First-principles data

Formula	Symmetry	System	Theory	Result	expt.
Ti-Os compound TiOs	R-3m	-	GGA-PBEsol	volume 14.3 Å³ per atom	TiOs (Pm-3m): volume 14.61 Å³/atom (diffraction)
Nb-Ru-Ni-Al compound NbRuNiAl	I-4m2	at p = 2 GPa	PET-OMat-S (machine-learned potential)	volume 14.2 Å³ per atom	-
B5P3AsSb	R3m	-	r²SCAN	volume 13.3 Å³ per atom	-
GeSi2	Imma	-3% biaxial strain in the (001) plane, other dimensions held	HSE	calculated smallest direct gap 1.512 eV	-